Simulation summary

1. GaAl2As3(100) surface (Imm2), slab thickness = 10.2 Å: GGA-PBE mean distance to the nearest neighbour 2.469 Å, distance between the film's outermost nuclei 8.612 Å, shortest distance between two atoms 2.444 Å
2. Mo12IrRhNi2 (Fm-3): SevenNet-0 (machine-learned potential) shear modulus (Hill average) 72.64 GPa, Young's modulus (Hill average) 199.6 GPa, highest zone-centre vibration of the computed cell 239.5 cm⁻¹, energy of mixing from Mo6IrNi and Mo6RhNi in the Pm-3 structure -0.863 meV/atom
3. BaH2 (barium hydride) (Pnma): HSEsol computed band gap 3.50 eV
4. SnGeSi6O16 (C2): GGA-PBEsol formation energy -2.51 eV per atom
5. ZrTiNbN3 (Imm2): GGA-PBEsol volume 10.6 Å³ per atom
6. Pt3Ge (C2/m), (010) surface, 7.8 Å film: GGA-PBE (remark: doubtful: it includes the strain energy of another functional's geometry) surface energy 1.68 J/m²
7. ZrTi3O8 (Cmmm): GGA-PBE formation energy -3.09 eV per atom
8. Mg2CdZn3O6 (Cm), neutral Cd-on-Mg antisite (site 1 of 2), 24-atom cell: GGA-PBE mean outward shift of the defect site's first shell of neighbours 0.174 Å, largest shift of a host atom 0.202 Å
9. B1 hafnium nitride(001) surface, slab thickness = 11.3 Å: r²SCAN density of states within about 0.2 eV of the Fermi level 0.303 states/eV per atom
10. L10 PdAu: GGA-PBEsol energy of mixing from Au and Pd in the Fm-3m structure -51.31 meV/atom
11. δ-TiH2 (Fm-3m), (111) surface, 12.8 Å film: r²SCAN surface energy 1.35 J/m²
12. V3Ga (vanadium-gallium) (Cmmm), (010) slab, slab thickness = 4.2 Å: PW91 work function 4.16 eV
13. CsCl-type CoTi(110) surface, slab thickness = 8.4 Å: GGA-PBE (remark: doubtful) density of states within about 0.2 eV of the Fermi level 0.836 states/eV per atom, spin polarisation near the Fermi level 18.64 %
14. Mg2TiGeO6 (R3), Ga on the Ti site, site fraction 1/4: MACE-MPA-0 (machine-learned potential) substitution energy 4.69 eV
15. In3Sn2 (C2/m): PET-OMAD-S (machine-learned potential) (remark: doubtful: it relaxed to a cell whose proportions differ from the given one's by over 8%) formation energy 0.00 eV per atom
16. chalcopyrite MgSnAs2 (I-42d), (110) surface, 4.3 Å film: LDA electron affinity 4.30 eV
17. Al2Cu, (101) film, about 8 Å thick, with Zn for the outermost Cu: GGA-PBE (remark: doubtful) density of states within about 0.2 eV of the Fermi level 0.366 states/eV per atom
18. MnP-type chromium phosphide(001) surface, slab thickness = 8.8 Å: GGA-PBEsol (remark: doubtful) surface energy 2.66 J/m²
19. CoNi3Si2(010) surface (P21/m), slab thickness = 5.5 Å: GGA-PBEsol mean distance to the nearest neighbour 2.278 Å, distance between the film's outermost nuclei 3.822 Å, shortest distance between two atoms 2.231 Å
20. ordered Hg0.5Zn0.5Se(10-10) surface (P63mc), slab thickness = 3.6 Å: GGA-PBEsol electron affinity 4.42 eV
21. spinel Fe2GaO4: GGA-PBEsol density 5.593 g/cm³, mean distance to the nearest neighbour 1.919 Å, lattice constant a 8.354 Å, mean distance from Ga to its 4 nearest neighbours 1.864 Å; vs experiment: a = 8.368 Å (spinel)
22. NiAs2O6 (P-31m): GGA-PBE lattice constant a 4.851 Å, lattice constant c 4.482 Å, density 5.536 g/cm³, mean distance to the nearest neighbour 1.893 Å, shortest distance between two atoms 1.863 Å; vs experiment: a = 4.758, c = 4.435 Å (neutron powder diffraction)
23. cassiterite (tin dioxide), (001) slab, slab thickness = 6.4 Å: PBE0@PBE ionization energy 8.64 eV; vs experiment: SnO2 (rutile, P42/mnm): ionisation energy = 8.5 eV
24. CoNi3GeSi3 (Imm2): GGA-PBEsol density 7.024 g/cm³, mean distance to the nearest neighbour 2.334 Å, lattice constant a 6.201 Å, lattice constant b 6.319 Å, lattice constant c 9.457 Å, mean distance from Ni to its 6 nearest neighbours 2.372 Å